DFT results

According to SevenNet-0 (machine-learned potential), intermetallic V$_3$NbFe$_2$ [P4/mmm] (remark: doubtful: it relaxed to a cell whose proportions differ from the given one's by over 8%; without LO-TO splitting) has a highest zone-center phonon of 294 cm⁻¹.
According to rVV10, C14H24N2NiO15P4 [C2/c] (remark: doubtful) has a longest distance from O to its first shell of neighbours of 1.734 Å.
At the r²SCAN level, cesium sodium cadmium fluoride (CsNa$_2$CdF$_5$) [Immm] shows a density of 4.272 g/cm³, a mean distance to the nearest neighbour of 2.303 Å, a lattice constant a of 4.399 Å, a lattice constant b of 6.195 Å, a lattice constant c of 11.02 Å and a mean distance from the Na site to its 7 nearest neighbours of 2.537 Å.
At the r²SCAN level, sodium titanium disulfide [P$\bar{3}$m1] shows a volume of 18 Å³ per atom. In the lab, NaTiS2 (R-3m) shows a volume of 17.87 Å³/atom (diffraction).
According to r2SCAN+D3(BJ), C$_{14}$H$_{12}$Cl$_6$Si$_2$ [P$\bar{1}$] (+0.5% biaxial strain parallel to (001)) (remark: doubtful) has an electron effective mass of 2.48 electron masses.
At the GGA-PBEsol level, Ta$_2$OsIr$_2$NiZn$_2$ [C2] shows a volume of 14 Å³ per atom.
At the PET-OMat-S (machine-learned potential) level, full-Heusler FeCo$_2$Ga (+1.6% biaxial strain parallel to (001)) shows a volume of 12 Å³ per atom. Experimentally, unstrained FeCo2Ga (Fm-3m) has a volume of 11.80 Å³/atom (diffraction).
At the HSE06+D3(BJ) level, hexagonal Re1 S6 W2 [P-6m2, hexagonal] shows a calculated band gap of 0.0 eV.
According to HSE, KHgCl3 [Pm-3m] (remark: doubtful) has a calculated smallest direct gap of 2.131 eV.
According to PET-OMat-S (machine-learned potential), Mn$_4$VFeSi$_2$N$_2$ [I422] has a volume of 10 Å³ per atom.
At the r2SCAN+D3(BJ) level, Ga$_5$Al$_3$Te$_3$Se$_5$ [P3m1] (pressurized to 2 GPa) shows an electron effective mass of 0.44 electron masses.
According to GGA-PBEsol, lutetium yttrium oxide (Lu$_3$YO$_6$) [R$\bar{3}$] has a calculated band gap of 3.7 eV.
According to r²SCAN, SiSeO [P31] has a bulk modulus of 48 GPa.
At the r²SCAN level, tantalum boride (Ta$_3$B$_4$) [Immm] (-0.75% uniaxial deformation along [001]) shows a lattice constant a of 3.140 Å, a lattice constant b of 3.297 Å, a lattice constant c of 13.92 Å, a density of 13.51 g/cm³, a mean distance to the nearest neighbour of 2.060 Å and a shortest distance from B to its first shell of neighbours of 1.787 Å. Measurements on Ta3B4 (Immm) find a = 3.133 Å (on the paper's own axes). Measurements on unstrained Ta3B4 (Immm) find a density of 13.6 g/cm³ (given as specific gravity).
At the GGA-PBEsol level, NaCl-type lanthanum phosphide (remark: without LO-TO splitting) shows a highest zone-center phonon of 167 cm⁻¹.
At the GGA-PBEsol level, intermetallic Co$_2$Pd$_2$Cu$_3$ [Imm2] shows a volume of 12 Å³ per atom.
According to HSE, KLa2NbO6 [R3] has an electron effective mass of 2.77 electron masses.
At the PET-OMat-S (machine-learned potential) level, Y$_4$As$_3$Bi [Cmmm] shows a lowest optical phonon at the zone centre (negative if imaginary) of 73.75 cm⁻¹.
At the GGA-PBEsol level, niobium aluminum carbide (Nb$_5$Al$_3$C) [P6$_3$/mcm] shows a calculated band gap of 0.0 eV.
At the r2SCAN+D3(BJ) level, Li4H16PN3C4O12 [P1] (remark: doubtful) shows a hole mass (harmonic mean over directions) of 6.821 m_e.
According to GGA-PBEsol, barium zincate [P3$_1$21] (-1.6% biaxial strain parallel to (10$\bar{1}$0)) has an electron effective mass of 0.37 electron masses.
At the vdW-DF3-opt2 level, intermetallic NbRuIr$_2$ [P4/mmm] shows a formation energy of -0.5 eV per atom.
At the DFT-LDA level, KNiO$_6$I [P312] (+2.4% axial strain along [0001] at fixed cross-section) (remark: doubtful) shows a hole mass (harmonic mean over directions) of 4.176 m_e.
According to MACE-MPA-0 (machine-learned potential), intermetallic NbAg$_5$ [P4/mmm] has a bulk modulus of 95 GPa.